cubic HfFeCoIn (F-43m, #216) by DFT (PBEsol) (remark: without LO-TO splitting) => highest zone-center phonon 231 cm⁻¹
tetragonal NbTaGe (P4/nmm, #129) by OFR2 => reflectance at 589 nm 51.01 %, refractive index at 589 nm 4.036, extinction coefficient at 589 nm 2.755, refractive index at 193 nm 2.270, extinction coefficient at 193 nm 2.125
VPt3 (P63/mmc), spins ferromagnetic by r2SCAN meta-GGA => formation energy -0.50 eV per atom; vs lab value: VPt3 (I4/mmm): formation enthalpy -110 kJ/mol, or -0.284 eV/atom (direct synthesis calorimetry at 1473 K)
hexagonal LaLi3Al2 (P6/mmm, #191) by PET-MAD-S 1.6 (machine-learned potential) => lowest optical phonon at the zone centre (negative if imaginary) 62.63 cm⁻¹
trigonal Hf3Ta2TiN6 (P3m1, #156) by MACE-MPA-0 (machine-learned potential) => shear modulus (Hill average) 162.1 GPa, Young's modulus (Hill average) 411.5 GPa, elastic constant C11 556.2 GPa, elastic constant C12 201.6 GPa, elastic constant C13 164.7 GPa, elastic constant C33 504.5 GPa
tetragonal MnSiAl2 (I4/mmm, #139) by DFT-LDA => density of states within about 0.2 eV of the Fermi level 0.942 states/eV per atom, mean Fermi velocity 2.778 10⁵ m/s, spin polarisation near the Fermi level -37.48 %, largest spin moment on one atom 1.398 μB
tetragonal MoRhCo6 (P4/mmm, #123) by PBEsol+SOC => magnetic moment 0.74 μB per atom
tetragonal Ce2S2Te (I4/mmm, #139) by DFT (PBEsol) => density of states within about 0.2 eV of the Fermi level 3.263 states/eV per atom, spin polarisation near the Fermi level 99.21 %, largest spin moment on one atom 0.917 μB